[PBEsol] AgBeGeLiS4 (I-4, tetragonal) (remark: doubtful): static permittivity = 8.8
[AM05] HfTi2In3 intermetallic (P-3m1, trigonal): calculated band gap = 0.00 eV
[LDA] barium carbide BaC2 (C2/m, monoclinic): calculated band gap = 1.88 eV
[HSE06] zirconium selenide Zr2Se (P63/mmc, hexagonal), +1.5% biaxial strain in (11-20), no Poisson relaxation: density of states within about 0.2 eV of the Fermi level = 0.432 states/eV per atom, energy relative to the unstrained cell = 8.397 meV/atom, mean in-plane stress, positive in tension = 4.081 GPa
[r2SCAN] Ge2Si3Sn (I-4m2, tetragonal), [001] axis strained uniaxially by -2.4%: mean transverse strain = 0.697 %
[HSE06] Na3Tl2Br5 (C2/m): hole mass (harmonic mean over directions) = 0.961 m_e
[DD-r2SCANH] BeCN2 (I-4m2, tetragonal), +3% (001) biaxial strain: calculated smallest direct gap = 6.668 eV
[HSEsol] MgNa2Se4Si (I-42m, tetragonal): calculated band gap = 3.04 eV
[PBEsol] Sn2Ge4SiC (Fmm2), +2.4% uniaxial strain along [001], other dimensions held (remark: without LO-TO splitting): top optical phonon = 531 cm-1
[PBEsol] Sc2HfPd intermetallic (P4/mmm, tetragonal): phonon-limited resistivity at 300 K = 42.6 μΩ cm
[PBEsol] CN5Ti6 (P-6m2, hexagonal): volume = 9.7 Å³/atom
[LDA] RuGe2 (C2/m): density of states within about 0.2 eV of the Fermi level = 0.240 states/eV per atom
[HSE06] bcc V, [111] axis strained uniaxially by +0.75%: calculated band gap = 0.00 eV; vs measured: unstrained V (Im-3m): band gap = 0 eV (a metal, no gap)
[PET-MAD-S 1.6 (machine-learned potential)] silver magnesium iodide Ag2MgI4 (P-42m, tetragonal): shear modulus (Hill average) = 5.34 GPa, Young's modulus (Hill average) = 14.31 GPa, elastic constant C11 = 19.50 GPa, elastic constant C12 = 11.28 GPa, elastic constant C13 = 13.84 GPa, elastic constant C33 = 18.51 GPa
[PBEsol] LiTiZnGa intermetallic (Pmmm, orthorhombic), at the lattice parameters of MgTiZnGa: phonon-limited resistivity at 300 K = 26.4 μΩ cm
[r2SCAN] IrPt4 intermetallic (I4/m, tetragonal): density of states within about 0.2 eV of the Fermi level = 1.462 states/eV per atom
[r2SCAN] calcium tantalum oxide CaTa2O6 (P-31m, trigonal): energy of formation = -3.27 eV/atom
[r2SCAN] Cl2I4Rb2Zr (C2/m, monoclinic), +1% (001) biaxial strain: lowest optical phonon at the zone centre (negative if imaginary) = 10.21 cm⁻¹
[GLLB-SC] HfZrS4 (P2/m): calculated band gap = 2.11 eV
[SCAN] HfPdGe (P-6m2): density of states within about 0.2 eV of the Fermi level = 0.334 states/eV per atom, mean Fermi velocity = 6.128 10⁵ m/s
[PBEsol] yttrium tantalum boride YTaB4 (P6/mmm, hexagonal) (remark: without LO-TO splitting): top optical phonon = 781 cm-1
[rVV10] AlPSe3 (C2/m, monoclinic): lowest optical phonon at the zone centre (negative if imaginary) = 42.67 cm⁻¹
[PBEsol] Cu2Sb-type AlGeMn (P4/nmm, tetragonal), [001] axis strained uniaxially by +2% (remark: without LO-TO splitting): top optical phonon = 319 cm-1
[r2SCAN] GaAl3PAs3 (Amm2), +3% biaxial strain in the (001) plane: lowest optical phonon at the zone centre (negative if imaginary) = 76.06 cm⁻¹, mean lattice thermal conductivity at 300 K = 40.88 W/(m K), mean lattice thermal conductivity at 300 K with a single isotope of each element = 41.52 W/(m K)